formula & space group & case & theory & result & observed \\
\hline
Ni5Al3Si5 & R3m, rhombohedral & - & r²SCAN & atomic volume 12.7 Å³ per atom & - \\
hexagonal diamond Si & - & - & HSE & computed Eg 0.96 eV & band gap 1.2 eV (4-layer polytype, optical transmission) \\
Sr2Ni2GeP & Aem2 & (031) surface, no spin & r²SCAN & surface formation energy 0.92 J/m² & - \\
SiP & P4/m & - & HSE & computed Eg 1.87 eV & SiP (Cmc21): band gap 1.71 eV \\
InAlBi2 & I-42d & - & r²SCAN+rVV10 & modulus of rigidity (G) 21 GPa; Young modulus 54 GPa & - \\
Ir2Mo4N3 & P63/mmc, hexagonal & - & r²SCAN & atomic volume 11.6 Å³ per atom & - \\
Pd8Cu7In3 & Cmmm, orthorhombic & - & vdW-DF-cx & atomic volume 14.3 Å³ per atom & - \\
Be3TaN3(0001) slab & P-6m2, hexagonal & - & r²SCAN & surface formation energy 1.89 J/m² & - \\
CsMgBi & Cmcm, orthorhombic & - & HSE & computed minimum direct energy gap 0.82 eV & - \\
CsZr11Al3Sb2 & P4/mmm, tetragonal & - & r²SCAN & net magnetic moment μ 0.00 μB/atom & - \\
Cs4SrHgF8 & P4/mbm, tetragonal & - & r²SCAN & computed Eg 2.82 eV & - \\
CaPTe3 & R-3 & - & r²SCAN+rVV10 & formation energy from the elements -0.68 eV atom⁻¹ & - \\
Y3BiO6 & P-1, triclinic & - & r²SCAN & high-frequency dielectric constant 4.15; lowest Γ-point optical vibrational wavenumber 75 cm⁻¹; highest Γ-point phonon frequency including LO–TO splitting 627 cm⁻¹ & - \\
SrLaGa3O7 & Cmm2, orthorhombic & - & r²SCAN & formation energy from the elements -2.68 eV atom⁻¹ & - \\
delta-Pd2Al3 & - & - & r²SCAN & formation energy from the elements -0.80 eV atom⁻¹ & - \\
Zr3GaC2Sb(0001) slab & R3m, rhombohedral & - & GGA-PBEsol & surface formation energy 0.57 J/m² & - \\
ZrIrBe & P-62m & - & r²SCAN & formation energy from the elements -0.84 eV atom⁻¹ & - \\
Rb3MnRh2Sn5O16 & P-1, triclinic & - & r²SCAN & atomic volume 17.0 Å³ per atom & - \\
Co3Ga2B3 & Cmcm, orthorhombic & - & r²SCAN & modulus of rigidity (G) 89 GPa; Young modulus 229 GPa & - \\
Tl2Ce2O7 & Fd-3m & - & r²SCAN & atomic volume 14.3 Å³ per atom & - \\
V3Ni9Cu3Ga & P21/m & - & r²SCAN & net magnetic moment μ 0.00 μB/atom & - \\
Ba2BiInS5(010) slab & Cmc21, orthorhombic & - & r²SCAN+rVV10 & ionization potential 5.78 eV & - \\
HfMo7 & C2/m, monoclinic & - & r²SCAN & ρ 10.92 g/cm^3; E_compound − E_competing phases 26 meV atom⁻¹; cohesive energy Ec 5.76 eV atom⁻¹; total density of states (TDOS) at EF 0.46 per eV per atom & - \\
Ca3La2Te2O12 & P21/c, monoclinic & - & r²SCAN & modulus of rigidity (G) 51 GPa; Young modulus 132 GPa & - \\
NaGaTe2 & I-42d, tetragonal & - & r²SCAN & net magnetic moment μ 0.00 μB/atom & - \\
NaZr6Ni3As7 & P-6m2, hexagonal & - & r²SCAN & atomic volume 18.6 Å³ per atom & - \\
OsAsS & P21 & - & r²SCAN & net magnetic moment μ 0.00 μB/atom & - \\
LaRuIrSi2 & I-4m2, tetragonal & - & r²SCAN & ρ 9.13 g/cm^3; E_compound − E_competing phases -21 meV atom⁻¹; cohesive energy Ec 6.40 eV atom⁻¹; total density of states (TDOS) at EF 0.45 per eV per atom & - \\
Pa4Ge3 & I-43d, cubic & - & GGA-PBEsol & computed Eg 0.00 eV & - \\
Bi2ZnO4 & P42/mbc, tetragonal & - & r²SCAN+rVV10 & formation energy from the elements -1.38 eV atom⁻¹ & - \\
Y2AuAlO5 & P-6m2, hexagonal & - & evGW0 & computed Eg 4.64 eV & - \\
Ca2PdC6 & P-3m1, trigonal & - & r²SCAN & net magnetic moment μ 0.00 μB/atom & - \\